| Formula | Symmetry | System | measured | Theory | Remark | Result |
|---|---|---|---|---|---|---|
| Nb2CuO6 | P-1 | - | - | PBEsol+SOC | not the ground state | maximum site-projected spin moment 0.585 μB; maximum magnitude of the site-projected orbital moment 0.039 μB |
| rhombohedral BiFeO3 | R3c | - | ordered moment = 3.9 μB (for Fe, give or take 0.2, including the spin that spreads onto neighbouring oxygen, at 5 K, by inelastic neutron scattering, on a single crystal) | PBEsol+SOC | - | maximum site-projected spin moment 3.638 μB; maximum magnitude of the site-projected orbital moment 0.025 μB |
| Sr3CoO6 | C2/m | - | - | HSE | - | maximum site-projected spin moment 2.106 μB |
| CrBa2SbO6 | Fm-3m | +1.5% biaxial strain in the (111) plane, other dimensions held | - | r²SCAN | - | maximum site-projected spin moment 2.607 μB; ΔE vs. the undeformed cell 7.134 meV per atom; average in-plane stress (tensile positive) 5.599 GPa |